First-principles data

Na5BiO5 (space group C2/m)
functional: DFT-PBEsol
remark: doubtful
harmonic mean of the directional hole effective masses: 4.333 m0

Pb2SeBr2 (space group R-3m), -1.2% uniaxial strain along [1-100]
functional: rev-vdW-DF2
harmonic mean of the directional hole effective masses: 0.511 m0
strain energy Es: 0.498 meV per atom
σ_uniaxial (tensile > 0): -0.382 GPa

hexagonal Ti2PBi (space group P63/mmc, hexagonal)
functional: DFT-HSE06
remark: doubtful: it includes the strain energy of another functional's geometry
E_f: -0.85 eV/atom

tetragonal Ta2FeIr2NiZn2 (space group P-4m2, tetragonal)
functional: PET-OMat-S (machine-learned potential)
VRH shear modulus G: 61.34 GPa
isotropic Young's modulus in the Voigt–Reuss–Hill (VRH) scheme: 168.1 GPa
C11: 270.7 GPa
C12: 153.9 GPa
C13: 216.2 GPa
C33: 259.1 GPa

tetragonal SrZn3Ga (space group I4mm, tetragonal)
functional: DFT-PBEsol
E_f: -0.29 eV/atom

tetragonal ordered Hg0.4Cd0.6S0.8Se0.2 (space group I-4m2, tetragonal), lattice fixed to that of Hg2Mg3S4Se
functional: sX-LDA
calculated bandgap energy: 1.09 eV

cubic ordered Hf0.5Zr0.5Fe2 (space group F-43m, cubic), under uniaxial strain of -1% in the [001] direction
functional: r²SCAN+rVV10
cell volume per atom: 14.5 A^3/atom

rhombohedral ScInGaTiO6 (space group R3, rhombohedral)
functional: DFT-HSE06
magnetic moment: 0.10 μB per atom

FeB-type HfSi
functional: DFT (LDA)
D(E) averaged from about 0.2 eV below to about 0.2 eV above EF: 0.224 states/eV per atom

trigonal SnB2O3F2 (space group P31m, trigonal)
functional: DFT (LDA)
remark: without LO-TO splitting
highest-frequency Γ mode without LO–TO splitting: 1021 1/cm

monoclinic AgGaSe2O8 (space group C2/m, monoclinic), +3.6% strain along [001], no Poisson relaxation
functional: DFT-PBEsol
remark: doubtful
harmonic mean of the directional hole effective masses: 3.351 m0

cubic SnTiF6 (space group Fm-3m, cubic)
functional: DFT (LDA)
lowest Γ-point phonon frequency excluding acoustic modes (imaginary reported as negative): -46.11 1/cm

orthorhombic Nb3Al2Mo3 (space group Immm, orthorhombic)
functional: DFT-HSE06
cell volume per atom: 16.2 A^3/atom

orthorhombic NbNi3 (space group Pmmn, orthorhombic), sheared by +1.5% between the [010] and [100] axes
functional: MACE-MPA-0 (machine-learned potential)
strain energy Es: 0.697 meV per atom
shear stress τ: 1.194 GPa

trigonal Te (space group P3121, trigonal), under uniaxial strain of -1.2% in the [0001] direction
functional: r²SCAN-L
cell volume per atom: 36.8 A^3/atom
experiment: unstrained Te (P3121): volume 33.94 Å³/atom (diffraction)

HfTiNbSn (space group P4mm), +0.8% biaxial strain in the (001) plane
functional: DFT-r2SCAN
unit-cell parameter a: 3.543 angstrom
lattice parameter c: 6.270 angstrom
mass density: 9.241 g cm⁻³
average nearest-neighbor distance: 2.918 angstrom
shortest bond length from Sn to its first coordination sphere: 2.955 angstrom
distance from Sn to its farthest first-shell neighbor: 3.543 angstrom

hexagonal HfPdSb (space group P-62m, hexagonal), biaxial ε∥ = +0.5%, (0001) plane
functional: DFT-HSE06
calculated bandgap energy: 0.00 eV

tetragonal YFe2Al2 (space group I4/mmm, tetragonal), ferromagnetic configuration
functional: DFT (LDA)
calculated bandgap energy: 0.00 eV

tetragonal Hf5MoNi4 (space group P4/mmm, tetragonal), lattice fixed to that of Hf5MoRu4
functional: HISS
calculated bandgap energy: 0.00 eV

Cu3AsS4 (space group I-42m), at 6 GPa
functional: DFT-r2SCAN
onset energy of strong light absorption (abs. coeff. 10/μm): 0.956 eV
reflectivity at 589 nm: 27.36 %
optical constant n at 589 nm: 3.058
absorption index k at 589 nm: 0.610
optical constant n at 193 nm: 2.215
absorption index k at 193 nm: 1.449
experiment: Cu3AsS4 (enargite, Pmn21) at ambient pressure: refractive index 3.12 (greatest principal value)

C16H10ZnN4S4 (space group C2)
functional: DFT (LDA)
calculated minimum vertical band gap: 2.668 eV

tetragonal ZrSiO4 (space group I41/amd, tetragonal)
functional: DFT-PBEsol
calculated bandgap energy: 4.70 eV
experiment: band gap 7.1 eV (estimate from synchrotron-excited luminescence spectra)

hexagonal W3GaC2 (space group P63/mmc, hexagonal), biaxial ε∥ = -1.6%, (0001) plane
functional: SCAN
calculated bandgap energy: 0.00 eV

monoclinic C6H4Br2O2Se (space group Pc, monoclinic)
functional: PBEsol+D3
calculated bandgap energy: 2.83 eV